First-principles data

- As2Br2TiZr in P2/m, isolated sheet, 1 layer: PBE+D3(BJ) formation energy per atom -0.74 eV/atom
- CSi6Sn in R3m, Bi-on-Sn substitution (Bi(Sn)), 1 in 4: DFT (PBEsol) average DOS within approximately ±0.4 eV of the Fermi level 0.183 states/eV per atom
- CdMg2O4Zn(11-20) slab in P3m1, 8.3 Å film: DFT (PBE) (remark: doubtful: it includes the strain energy of another functional's geometry) surface formation energy 0.95 J/m2
- AlGaSb2(11-20) slab in P3m1, 8.8 Å film: r2SCAN+rVV10 (remark: doubtful: it includes the strain energy of another functional's geometry) surface formation energy 0.64 J/m2
- Hf2KLaO6 in Imm2: DFT (PBEsol) calculated band gap Eg 3.87 eV
- Ge2NiPt in Pmc2_1: DFT (PBE) (remark: doubtful: it includes the strain energy of another functional's geometry) formation energy per atom -0.37 eV/atom
- CuNiZn2(110) slab in Pmmm, 8.3 Å film: DFT (PBEsol) work function φ 4.84 eV
- C2N3Ti5(100) slab in C2/m, 4.4 Å film: DFT (PBE) average DOS within approximately ±0.2 eV of the Fermi level 0.765 states/eV per atom
- In2TeSe in R3m, sheet, 3 layers: PBE+D3(BJ) cleaving energy 0.33 J/m2
- β-N4Si3(0001) slab in P6_3/m, 7.2 Å film: RPBE+D3 (remark: doubtful: it includes the strain energy of another functional's geometry) surface formation energy 2.93 J/m2; vs lab value: N4Si3 (phase not stated): mean surface energy = 1.8 J/m² (powder, clean, not oxidised)
- Ge4Si in Imm2: HSEsol calculated band gap Eg 1.00 eV; vs lab value: Ge0.8Si0.2 (alloy, Fd-3m): band gap = 0.86 eV (single crystal)
- SeS2 in C2, neutral S-on-Se antisite, 24-atom cell: HSE06@PBE calculated energy gap between occupied and unoccupied states 2.049 eV
- BeCaGe2Zn in P4/nmm: PET-MAD-S 1.6 (machine-learned potential) average volume per atom 17.3 Å³/atom
- CdCl2 in R-3m, isolated sheet, 2 layers: rev-vdW-DF2 IP 8.12 eV
- Sb2Th(100) slab in P4/nmm, 6.5 Å film: r2SCAN meta-GGA average DOS within approximately ±0.2 eV of the Fermi level 0.789 states/eV per atom
- MgO, (110) surface slab, about 10 Å thick, with Ni for the outermost Mg: r2SCAN meta-GGA electron affinity 4.76 eV
- α-GeS, isolated sheet, 1 layer: DFT (PBE) (remark: doubtful: it includes the strain energy of another functional's geometry) formation energy per atom -0.24 eV/atom
- Al2Cd in Immm: DFT (PBEsol) formation energy per atom 0.12 eV/atom
- scheelite-type LuO4V: HSE06 hybrid DFT calculated band gap Eg 4.06 eV; vs lab value: LuO4V (I41/amd): band gap = 3.76 eV (optical absorption)
- AlMo2SnTi4 in R-3m, neutral Al-on-Sn antisite (Al(Sn)), 32-atom cell: DFT (PBE) average outward displacement of the defect's nearest neighbors -0.055 Å, maximum displacement of a host atom from its unrelaxed position 0.057 Å
- Sb2Te3, neutral Sb-on-Te antisite (Sb(Te)) (3-fold site) in a sheet, under -2% of biaxial strain in its plane, 45-atom cell: PW91 calculated largest gap near EF 0.841 eV, calculated energy gap between occupied and unoccupied states 0.000 eV
- Ge2IrNiPd2 in P-4m2, neutral Ir-on-Ni antisite (Ir(Ni)), 24-atom cell, from the pure elements: MACE-MPA-0 (machine-learned potential) defect formation energy 0.89 eV
- CaLiN(010) slab in Pnma, 3.6 Å film: r2SCAN meta-GGA electron affinity 2.01 eV
- CdNa4S4Zn(001) slab in I222, 10.9 Å film: r2SCAN meta-GGA surface formation energy 0.35 J/m2
- AlGa2InSb4(11-20) slab in P3m1, 4.4 Å film: DFT-LDA (remark: doubtful: it includes the strain energy of another functional's geometry) surface formation energy 0.48 J/m2
- CuNiAl2 in P4/mmm: DFT (PBE) average DOS within approximately ±0.4 eV of the Fermi level 0.248 states/eV per atom, enthalpy of mixing ΔH_mix from the Pm-3m end members NiAl and CuAl -33.38 meV per atom
- HfO5W in Cc: DFT-LDA calculated band gap Eg 1.97 eV
- ClMg2P(11-20) slab in P3m1, 7.9 Å film: DFT (PBEsol) IP 5.03 eV
- MgCdGe2As4 in I-4: DFT-LDA Debye temperature from elastic wave velocities 271.2 K
- Al2As4Ga3Sb in Cm, Pb-on-Ga substitution (Pb(Ga)) (site 3 of 3), 1 in 9: r2SCAN meta-GGA (remark: doubtful: it includes the strain energy of another functional's geometry) energy of substitution 1.53 eV
- AlCu2Mo(110) slab in P4/mmm, 7.9 Å film: DFT-LDA (remark: doubtful: it includes the strain energy of another functional's geometry) surface formation energy 2.08 J/m2
- AlAsIn2Sb2(100) slab in Imm2, 4.4 Å film: r2SCAN+D3(BJ) IP 5.19 eV